## Mg3ZnO4 (space group Cmmm)
WC results
calculated energy gap: 3.30 eV

## (110)-oriented alpha-Fe surface, 17.7 Å slab
r2SCAN results
calculated energy gap: 0.00 eV
experiment: bulk Fe (Im-3m): band gap 0 eV (a metal, no gap)

## wurtzite GaN
HSE06@PBE results
calculated energy gap: 2.92 eV
experiment: band gap 3.34 eV

## IrO2 (space group Pa-3), (001) surface, 9.7 Å film
r2SCAN results
calculated energy gap: 0.00 eV
experiment: bulk IrO2 (rutile, P42/mnm): band gap 0 eV (metallic, no gap)

## wurtzite ZnSe
PBE results
calculated energy gap: 1.18 eV
experiment: band gap 2.79 eV (wurtzite, 300 K, direct, light polarized normal to c, photoconductivity)

## Al1 O3 Y1 (space group #167)
HSE06@PBE results
calculated energy gap: 7.03 eV

## (112̄0)-oriented In4 Li5 surface (space group #164), 9.4 Å slab
r2SCAN results
calculated energy gap: 0.00 eV

## Bi1 S3 Sb3 Te3 (space group #8)
HSE06@PBE results
calculated energy gap: 0.83 eV

## TiVW2N2 (space group Imm2)
r2SCAN+rVV10 results
calculated energy gap: 0.00 eV

## (111)-oriented Cu2 O1 surface (space group #224), 9.8 Å slab
PBEsol results
calculated energy gap: 0.58 eV
experiment: bulk Cu2 O1 (Pn-3m): band gap 2.17 eV (0 K)

## NaGaTe2 (space group I4/mcm)
r2SCAN results
calculated energy gap: 0.37 eV

## (110)-oriented rock-salt RbH surface, 8.4 Å slab
r2SCAN+rVV10 results
calculated energy gap: 2.72 eV
experiment: bulk RbH (Fm-3m): optical gap 4.91 eV (at an unstated temperature, by optical transmission)